Simulation summary

Task: estimate the SevenNet-0+D3(BJ) (machine-learned potential) result for the point defect Al_Ga in chalcopyrite AgGaSe₂ (1-in-10 replacement).
Answer: substitution energy E_sub -0.60 eV

Task: estimate the DFT (PBEsol) result for the point defect Cu_Mg in RbMgCl₃ in Pm3̄m (1-in-7 replacement).
Answer: substitution energy E_sub 4.73 eV

Q: What does DFT (PBEsol) give for ScZrNi₂ in Fm3̄m?
A: The C44 is 45.64 GPa, the Poisson's ratio (Voigt–Reuss–Hill average) is 0.360, the speed of sound (longitudinal, polycrystalline) is 5.336 km s⁻¹, the shear sound speed (polycrystalline) is 2.495 km s⁻¹ and the Θ_D (elastic) is 335.0 K.

Q: What does r2SCAN+rVV10 give for the (100) surface of Al5AsSb4 in Imm2 (8.6 Å film) (remark: doubtful: it includes the strain energy of another functional's geometry)?
A: The surface energy per unit area is 0.77 J/m².

Q: What does WC give for the Hf₃Zn₂(101) surface in P4/mmm (t_film = 6.3 Å) (remark: doubtful: it includes the strain energy of another functional's geometry)?
A: The surface energy per unit area is 2.30 J/m².

Task: estimate the PBEsol+D3(BJ) result for the CsSrBr₃(112̄0) surface in R3c (t_film = 4.2 Å).
Answer: electron affinity 1.61 eV

Task: estimate the MS-B86bl result for SrScAs in P4/nmm.
Answer: density of states within about 0.2 eV of the Fermi energy 0.745 states/eV per atom

Q: What does SG4 give for ordered AgBS₀.₅Se₁.₅ in C2?
A: The calculated largest eigenvalue gap in the neighborhood of the Fermi level is 1.432 eV and the calculated highest occupied to lowest unoccupied eigenvalue gap is 1.432 eV.

Task: estimate the r2SCAN+D3(BJ) result for the (110) surface of Y5Cu4Ga in P4/mmm (7.3 Å film).
Answer: workfunction 3.33 eV

Task: estimate the PET-OMAD-S (machine-learned potential) result for Ca3Hg2P4 in C2/m.
Answer: Θ_D (elastic) 281.8 K

Q: What does DFT-LDA give for the point defect Baᵢ⁰ in BaGa₃Si in I4mm (45-atom host supercell)?
A: The density of states within about 0.4 eV of the Fermi energy is 0.344 states/eV per atom.

Task: estimate the HISS result for the HfZrCuSi₄(001) surface in Cmcm (t_film = 7.3 Å).
Answer: workfunction 4.35 eV

Q: What does DFT-LDA give for Al₅InSb₆ in P31m (remark: doubtful: it includes the strain energy of another functional's geometry)?
A: The ΔH_mix relative to InSb (P63mc) and AlSb (P63mc) is 0.702 meV atom⁻¹.

Task: estimate the DFT-LDA result for BaBS₃ in P1.
Answer: calculated largest eigenvalue gap in the neighborhood of the Fermi level 1.694 eV and calculated highest occupied to lowest unoccupied eigenvalue gap 1.694 eV

Task: estimate the DFT-LDA result for Ca₂Ag₂BiSb in Pmc2₁.
Answer: ΔE_f -0.68 eV atom⁻¹

Q: What does MACE-MPA-0 (machine-learned potential) give for ordered CsRbTe₀.₅S₀.₅Se₂ in Cm?
A: The shear sound speed (polycrystalline) is 1.082 km s⁻¹ and the Θ_D (elastic) is 105.8 K.

Q: What does DFT (PBEsol) give for the point defect B_Al in ordered In₀.₃₇₅Ga₀.₃₇₅Al₀.₂₅P in P222 (1-in-4 replacement)?
A: The calculated largest eigenvalue gap in the neighborhood of the Fermi level is 1.237 eV and the calculated highest occupied to lowest unoccupied eigenvalue gap is 1.237 eV.

Task: estimate the r2SCAN meta-GGA result for the point defect V_H⁰ (site 2 of 3) in LiH₃Se₂O₆ in P1 (72-atom supercell, elemental reference states).
Answer: formation enthalpy 2.60 eV

Q: What does HISS give for the TiRh(001) surface in Cmcm (t_film = 8.5 Å)?
A: The workfunction is 4.54 eV.

Q: What does OFR2 give for ordered Zr₀.₅Ti₀.₅Fe in P4/mmm (remark: doubtful: the average over energy may be far from the value at the Fermi level itself, and can even change the other way)?
A: The density of states within about 0.4 eV of the Fermi energy is 0.592 states/eV per atom.

Task: estimate the r2SCAN meta-GGA result for Pt₃GeBi₅ in P31m.
Answer: unit-cell edge length a 6.592 Å, c 6.082 Å, density 12.35 g/cm^3, mean nearest-neighbour distance 2.665 Å and min. internuclear distance 2.502 Å

Q: What does r2SCAN meta-GGA give for CsAu₂As in Cmcm?
A: The direction-averaged hole mass m_h (harmonic mean) is 0.601 m_e.

Q: What does HSE06 hybrid DFT give for the (100) surface of CrRh in Cmmm (8.6 Å film)?
A: The calculated band gap is 0.00 eV.

Q: What does AM05 give for the point defect Zr_Ta in AgTaO₃ in R3̄c (1-in-8 replacement) (remark: doubtful)?
A: The total magnetic moment per cell is 0.341 Bohr magnetons and the largest on-site spin moment is 0.018 Bohr magnetons.

Q: What does TM give for the point defect Hg_B in chalcopyrite CuBS₂ (1-in-10 replacement)?
A: The calculated largest eigenvalue gap in the neighborhood of the Fermi level is 1.950 eV and the calculated highest occupied to lowest unoccupied eigenvalue gap is 0.000 eV.
Experimentally, CuBS2 (I-42d) has an optical gap of 3.61 eV (at an unstated temperature, by diffuse reflectance, on a powder).

Q: What does r2SCAN meta-GGA give for the Sr₄RhPt(001) surface in C2/c (t_film = 5.6 Å)?
A: The density of states within about 0.2 eV of the Fermi energy is 0.652 states/eV per atom.

Task: estimate the DFT-LDA result for ordered Mg₀.₈Zn₀.₂S₀.₂Te₀.₄Se₀.₄ in P1 (remark: doubtful: it includes the strain energy of another functional's geometry).
Answer: ΔH_mix relative to Mg₄ZnSSe₄ (P1) and Mg₄ZnSTe₄ (P1) 11.54 meV atom⁻¹

Task: estimate the HSEsol result for the point defect C_Se (site 3 of 3) in wurtzite-stannite MgCu₂SiSe₄ (1-in-16 replacement).
Answer: calculated largest eigenvalue gap in the neighborhood of the Fermi level 1.622 eV and calculated highest occupied to lowest unoccupied eigenvalue gap 0.537 eV

Q: What does PET-OMAD-S (machine-learned potential) give for the point defect Al_In (site 1 of 2) in Ag₂In in P6̄2m (1-in-9 replacement)?
A: The substitution energy E_sub is -0.19 eV.

Task: estimate the DFT (PBEsol) result for the AlTiTaO₆(100) surface in P4₂nm (t_film = 4.6 Å).
Answer: valence band maximum below the vacuum level 8.00 eV

Task: estimate the AM05 result for the point defect Cd_Cu in KNaCuAs in P2₁/m (1-in-8 replacement) (remark: doubtful: it includes the strain energy of another functional's geometry).
Answer: substitution energy E_sub 0.56 eV

Task: estimate the rMS-RPBEl result for the PdSe(112̄0) surface in R3m (t_film = 10.6 Å) (remark: doubtful: it includes the strain energy of another functional's geometry).
Answer: surface energy per unit area 0.31 J/m²